Calculated properties

With HSE, we obtain for YZrNb2Ge2 (P4mm) a volume of 19.7 A^3/atom.

With r²SCAN+D3(BJ), we obtain for zinc telluride a volume of 27.7 A^3/atom. In experiments on it, the volume is 28.22 Å³/atom (diffraction).

With rMS-RPBEl, we obtain for Ir2AsPO8 (Imm2) a volume of 10.1 A^3/atom.

Calculations on WNi3 (Pm-3m) with HSE yield a volume of 11.7 A^3/atom.

Calculations on MgGeP2O8 (C2/m) with r²SCAN+D3(BJ)-ATM yield a volume of 10.3 A^3/atom.

Calculations on Ga2AlAs3 (I-4m2) (pressurized to 0.5 GPa) with BEEF-vdW yield a volume of 23.8 A^3/atom.

Calculations on Ta2WSiC4 (P3m1) (ε_biax = +0.8% in the (0001) plane) with r²SCAN yield a volume of 13.0 A^3/atom.

With MACE-MPA-0 (machine-learned potential), we obtain for K2CaTa2O7 (I4/mmm) a volume of 14.7 A^3/atom.

Calculations on LaPtGe (Fdd2) with BEEF-vdW yield a volume of 23.6 A^3/atom.

With GGA-PBEsol, we obtain for RuPt (Pmmn) a volume of 14.2 A^3/atom.

Calculations on BaSbO3 (R-3) with BEEF-vdW yield a volume of 15.8 A^3/atom.

With optB88-vdW, we obtain for Ta2MoZn (P4/mmm) a volume of 16.5 A^3/atom.

Calculations on Mg3AgGa2Al3 (P-62m) with r²SCAN+SOC yield a volume of 18.3 A^3/atom.

With PET-OMat-S (machine-learned potential), we obtain for TlGa4AlP6 (P3m1) a volume of 22.0 A^3/atom.

Calculations on LaGaSe2 (P21) (+3% biaxial strain in the (001) plane) with HSE yield a volume of 26.2 A^3/atom.

Calculations on tantalum diantimonide (P4/nmm) with MS1 yield a volume of 22.3 A^3/atom.

With r²SCAN+rVV10, we obtain for Mg2CuI6 (C2/m) a volume of 32.5 A^3/atom.

Calculations on Fe3GaAl2 (P4/mmm) (ε_biax = -3.6% in the (001) plane) with PET-OMat-S (machine-learned potential) yield a volume of 11.8 A^3/atom.

With GFN1-xTB (tight binding), we obtain for Sn2GeSi (C2) (uniaxially strained by +2.4% along [100]) a volume of 27.7 A^3/atom.

With GGA-PBEsol, we obtain for Ga2Al2N3As (Cmm2) a volume of 13.4 A^3/atom.

With r²SCANh, we obtain for Mg2Hg3STe4 (R3m) a volume of 32.6 A^3/atom.

With SCAN+rVV10, we obtain for Mg2LaSi2 (P4/mmm) a volume of 21.4 A^3/atom.

With r²SCAN, we obtain for AuSn (P2_1/m) a volume of 22.2 A^3/atom. Measurements on AuSn (P63/mmc) find a volume of 22.35 Å³/atom (diffraction).

Calculations on MgRh2NiC (P4/mmm) (ε_biax = -1.6% in the (110) plane) with GGA-PBEsol yield a volume of 11.9 A^3/atom.

Calculations on lithium azide (C2/m) with optPBE-vdW yield a volume of 11.0 A^3/atom.

Calculations on NaBaSF (P4/nmm) (uniaxially strained by +1.2% along [001]) with PBEsol+D3(BJ) yield a volume of 21.4 A^3/atom.

Calculations on Mg2PbSnTe4 (P2/m) with GGA-PBEsol yield a volume of 29.2 A^3/atom.

With N12, we obtain for AgGaAl5 (P4/mmm) a volume of 17.2 A^3/atom.

Calculations on NbSi2C3 (I-4m2) with SevenNet-l3i5 (machine-learned potential) yield a volume of 11.6 A^3/atom.

Calculations on platinum digermanide (Pnnm) with GGA-PBEsol yield a volume of 17.4 A^3/atom. In the lab, PtGe2 (Pnnm) shows a volume of 17.39 Å³/atom (diffraction).

With GGA-PBEsol, we obtain for SrMg2Sb2 (I4/mmm) a volume of 28.6 A^3/atom. As measured, SrMg2Sb2 (P-3m1) has a volume of 29.96 Å³/atom (diffraction).

Calculations on Fe2Co3 (I4/mmm) with GGA-PBEsol yield a volume of 10.8 A^3/atom.